[DFT-r2SCAN] intermetallic ReAl₁₂ [Im-3]: cell parameter a = 7.486 angstrom [observed: a = 7.528 Å (cubic)]
[DFT-HSE06] wurtzite AlN with Sr on 12.5% of the cation sites and Zr on 12.5% of the cation sites, stress-free, one quasi-random Al36Sr6Zr6N48 cell (remark: not checked against measurements): a-axis lattice constant = 3.279 angstrom, unit-cell dimension along the c axis = 5.161 angstrom
[r2SCAN+rVV10] perovskite SrTiO3, (111) film clamped to the lattice of CaRuO3, space group P-1, pseudocubic axes a ≤ b ≤ c (remark: not checked against measurements): a-axis lattice constant = 3.853 angstrom, unit cell parameter b = 3.864 angstrom, length of lattice vector c = 3.866 angstrom, volume per formula unit = 57.51 Å³, average cation–anion–cation bond angle between linked octahedra = 171.2 degrees, largest deviation of α, β or γ from 90° = 1.4 degrees
[r2SCAN+rVV10] polar orthorhombic (Pca21) ZrO₂ with Ga on 6.25% of the cation sites and compensating vacancies on 1.56% of the O sites, (111)-oriented film at +3% biaxial strain, single Zr₃₀Ga₂O₆₃ special quasirandom structure (remark: not checked against measurements; the polar phase is strongly distorted): a-axis lattice constant = 5.313 angstrom, b-axis lattice parameter = 5.123 angstrom, unit-cell dimension along the c axis = 5.107 angstrom
[DFT-r2SCAN] polar orthorhombic (Pca21) HfO2 with Sc on 12.5% of the cation sites and compensating vacancies on 3.12% of the O sites, (111) film at -2% biaxial strain, one quasi-random Hf28Sc4O62 cell (remark: not checked against measurements): a-axis lattice constant = 5.171 angstrom, b-axis lattice parameter = 5.013 angstrom, unit-cell dimension along the c axis = 5.056 angstrom
[DFT-PBEsol] perovskite-phase BaTiO₃ with 2 yttrium substituted for titanium and 1 oxygen vacancy for every 8 formula units, lowest-energy configuration found, zero stress, space group P1, pseudocubic axes with a ≤ b ≤ c (remark: not checked against measurements): a-axis lattice constant = 4.083 angstrom, unit cell parameter b = 4.086 angstrom, length of lattice vector c = 4.112 angstrom, volume per formula unit = 68.59 Å³, average cation–anion–cation bond angle between linked octahedra = 169.7 degrees, largest deviation of α, β or γ from 90° = 0.3 degrees
[DFT-PBEsol] wurtzite AlN containing 8.33 at.% yttrium relative to total cations, (0001)-oriented film at -3% biaxial strain, single Al₄₄Y₄N₄₈ special quasirandom structure (remark: not checked against measurements): a-axis lattice constant = 3.079 angstrom, unit-cell dimension along the c axis = 5.135 angstrom
[r2SCAN+rVV10] Ge-alloyed polar Pca2₁ Hf₀.₅Zr₀.₅O₂ with Ge on 6.25% of cation sites, (111)-oriented film at +2% biaxial strain, single Hf₁₅Zr₁₅Ge₂O₆₄ special quasirandom structure (remark: not checked against measurements): a-axis lattice constant = 5.331 angstrom, b-axis lattice parameter = 5.051 angstrom, unit-cell dimension along the c axis = 5.073 angstrom
[DFT-r2SCAN] polar orthorhombic (Pca21) ZrO2 with La on 3.12% of the cation sites and F on 1.56% of the anion sites, stress-free, one quasi-random Zr31LaO63F cell (remark: not checked against measurements): a-axis lattice constant = 5.304 angstrom, b-axis lattice parameter = 5.094 angstrom, unit-cell dimension along the c axis = 5.121 angstrom
[DFT-PBEsol] CsCl-type OsAl: cell parameter a = 2.993 angstrom [observed: a = 3.001 Å]
[DFT-r2SCAN] Ga₀.₇₅Sc₀.₂₅N in the NaCl (B1) structure containing 4.17% yttrium on the metal sites, 0 GPa, Ga₃₄Sc₁₂Y₂N₄₈ quasirandom supercell, single configuration (remark: not checked against measurements): a-axis lattice constant = 4.333 angstrom
[DFT-r2SCAN] lanthanum ruthenium germanide LaRuGe₃ [I4mm]: cell parameter a = 4.434 angstrom, length of lattice vector c = 10.149 angstrom
[DFT (LDA)] anatase-phase TiO₂ in which zirconium replaces 1 of the titanium atoms in 8 formula units, (101) film at +2% biaxial strain, space group P1, the ideal anatase cell's axes (remark: not checked against measurements): a-axis lattice constant = 3.723 angstrom, unit cell parameter b = 3.844 angstrom, length of lattice vector c = 9.765 angstrom, volume per formula unit = 34.92 Å³, largest deviation of α, β or γ from 90° = 1.7 degrees
[RPBE] VRh3 [Pm-3m]: cell parameter a = 3.825 angstrom [observed: a = 3.795 Å (L1_2)]
[DFT (LDA)] Al₀.₆₇Sc₀.₃₃N in the NaCl (B1) structure containing 2.08% boron on the metal sites, 0 GPa, Al₃₁Sc₁₆BN₄₈ quasirandom supercell, single configuration (remark: not checked against measurements): a-axis lattice constant = 4.179 angstrom
[r2SCAN+rVV10] AlN in the NaCl (B1) structure containing 41.7% lutetium on the metal sites, 0 GPa, Al₂₈Lu₂₀N₄₈ quasirandom supercell, single configuration (remark: not checked against measurements): a-axis lattice constant = 4.405 angstrom
[DFT-r2SCAN] scandium thallium carbide Sc₃TlC [Pm-3m]: cell parameter a = 4.536 angstrom [observed: a = 4.517 Å (cubic antiperovskite)]
[DFT-PBEsol] Mg and V co-doped wurtzite AlN (33.3% and 16.7% of cation sites, respectively), 0 GPa, Al₂₄Mg₁₆V₈N₄₈ quasirandom supercell, single configuration (remark: not checked against measurements): a-axis lattice constant = 3.222 angstrom, unit-cell dimension along the c axis = 5.006 angstrom
[r2SCAN+rVV10] polar orthorhombic (Pca21) ZrO₂ with Be on 3.12% of the cation sites and compensating vacancies on 1.56% of the O sites, (001)-oriented film at -2% biaxial strain, single Zr₃₁BeO₆₃ special quasirandom structure (remark: not checked against measurements): a-axis lattice constant = 5.164 angstrom, b-axis lattice parameter = 4.976 angstrom, unit-cell dimension along the c axis = 5.143 angstrom
[DFT-r2SCAN] wurtzite Al₀.₆₇Sc₀.₃₃N containing 16.7 at.% lanthanum relative to total cations, (0001)-oriented film at +1% biaxial strain, single Al₂₄Sc₁₆La₈N₄₈ special quasirandom structure (remark: not checked against measurements): a-axis lattice constant = 3.457 angstrom, unit-cell dimension along the c axis = 5.115 angstrom
[RPBE] Heusler ScCu₂Ga: cell parameter a = 6.269 angstrom [observed: a = 6.158 Å (diffraction)]
[DFT-PBEsol] layered hexagonal GaN alloyed with Mg and Ti (25% and 25% of the cation sublattice, respectively), flat layers imposed, 0 GPa, Ga₂₄Mg₁₂Ti₁₂N₄₈ quasirandom supercell, single configuration (remark: not checked against measurements): a-axis lattice constant = 3.426 angstrom, unit-cell dimension along the c axis = 4.423 angstrom
[DFT-r2SCAN] CaCu5-type LaCu5 [P6/mmm]: cell parameter a = 5.154 angstrom, length of lattice vector c = 4.053 angstrom [observed: a = 5.186, c = 4.11 Å (D2d)]
[DFT (LDA)] perovskite SrHfO3 with 1 Nb for Hf and 1 N for O in 8 formula units, lowest arrangement found, stress-free, space group P1, pseudocubic axes a ≤ b ≤ c (remark: not checked against measurements): a-axis lattice constant = 4.017 angstrom, unit cell parameter b = 4.026 angstrom, length of lattice vector c = 4.053 angstrom, volume per formula unit = 65.53 Å³, average cation–anion–cation bond angle between linked octahedra = 156.3 degrees, largest deviation of α, β or γ from 90° = 0.3 degrees